- Ti₄NbN₅ [Immm], (001) facet, 15.0 Å film: LDA work function Φ 3.14 eV
- AuAgSn₂ [P-3m1]: LDA heat of formation -0.13 eV/atom
- InGaP₂ [P3m1], (11-20) facet, 4.0 Å film: r2SCAN IP 5.87 eV
- LaAu2 [Imma], neutral La vacancy, 24-atom cell, La-rich: SCAN (remark: doubtful: it includes the strain energy of another functional's geometry) energy of formation 3.90 eV
- LaBiAl2O6 [I-42m]: SevenNet-0 (machine-learned potential) cell volume per atom 11.0 Å³/atom
- InGa₅P₆ [Cm]: MACE-MPA-0 (machine-learned potential) incompressibility 78 GPa
- BaMg₂Zn₂Si₃ [P-4m2], neutral zinc vacancy (V_Zn), 32-atom cell, from the pure elements: r2SCAN (remark: doubtful: it includes the strain energy of another functional's geometry) energy of formation 1.16 eV
- calcite-type GaBO₃, neutral boron vacancy (V_B), 40-atom cell: LDA total magnetic moment per cell 3 μB, largest single-site spin moment (m_max) 0.514 μB
- SnSi₃Ge₄ [R3m], substitutional aluminum impurity at the silicon site (Al_Si) (site 1 of 3), 1 in 12: PBE substitutional energy -0.10 eV
- ZrTiN [Cmmm], (010) facet, 15.4 Å film: SevenNet-l3i5 (machine-learned potential) surface energy γ 1.47 J/m^2
- TiSnS₃Se [P3m1], neutral antisite sulfur on the tin sublattice (S_Sn), 24-atom cell, from the pure elements: PBE+D3(BJ) energy of formation 2.54 eV
- MgZnO₂ [P3m1], neutral lithium at an interstitial site (Liᵢ), under +1.5% of biaxial strain in the (0001) plane, 36-atom cell, from the pure elements: r2SCAN (remark: doubtful: it includes the strain energy of another functional's geometry) energy of formation 1.06 eV
- 1T-HfSe₂, substitutional zirconium impurity at the hafnium site (Zr_Hf), 1 in 9: HSE06@PBE computed largest energy gap near the Fermi level 1.014 eV, computed HOMO-LUMO gap 1.014 eV; vs measured: undoped HfSe2 (1T octahedral layered, P-3m1): band gap = 1.13 eV
- Al₃Ir [P6₃/mmc], substitutional molybdenum impurity at the aluminum site (Mo_Al), 1 in 36: PBE DOS within ~0.4 eV of E_F 0.337 states/eV per atom
- AlSe [C2/m], 2D sheet, 4 layers: r2SCAN+D3(BJ) (remark: doubtful) average interlayer spacing 5.513 Å
- TiW2 [Fmmm], (100) surface, 4.7 Å film: PBEsol surface energy γ 3.33 J/m^2